wurtzite CuCl (P63mc), (11-20) surface, 7.6 Å film by PBE+D3(BJ) => valence band maximum below the vacuum level 5.07 eV
CdCl2-type nickel chloride (R-3m, #166), under -4.5% of biaxial strain in the (0001) plane by HSE06 hybrid DFT => calculated largest energy gap near the Fermi level 3.762 eV, calculated energy of the lowest unoccupied state relative to the highest occupied state 3.762 eV, highest spin moment of any atom 1.609 Bohr magnetons [experiment: unstrained NiCl2 (CdCl2 type, R-3m): ordered moment = 2.11 μB (for Ni); unstrained NiCl2 (R-3m): band gap = 4.7 eV (single crystal, 100 K, photoconductivity)]
BAs (I-4m2), neutral B vacancy, under -0.8% of biaxial strain in the (001) plane, 32-atom cell by GGA-PBEsol (remark: doubtful: the moment doesn't fit the electron count, so bands are partly filled on this k-mesh) => net μ_spin per cell 1.343 Bohr magnetons, highest spin moment of any atom 0.112 Bohr magnetons
β-silicon nitride (P63/m, #176), point defect Ce_Si, 1 in 12 by HSE03 => calculated largest energy gap near the Fermi level 2.495 eV, calculated energy of the lowest unoccupied state relative to the highest occupied state 2.495 eV [experiment: undoped Si3N4 (amorphous): band gap = 5.0 eV (approximate value)]
InMg3Ag8La4 (Pm-3m, #221) by PET-MAD-S 1.6 (machine-learned potential) => ΔEf -0.30 eV/atom
ordered K0.5Na0.5Ta0.5Nb0.5O3 (F-43m, #216) by GGA-PBEsol => average volume per atom 12.4 Å³ per atom
(10-10)-oriented CuAuSb2 surface (P-3m1, #164), 7.4 Å film by DFT-LDA (remark: doubtful) => electronic density of states near the Fermi level (within about 0.2 eV) 0.293 states/eV per atom
(110)-oriented cubic sodium bismuthide surface, 16.1 Å film by HSE06 hybrid DFT => valence band maximum below the vacuum level 3.39 eV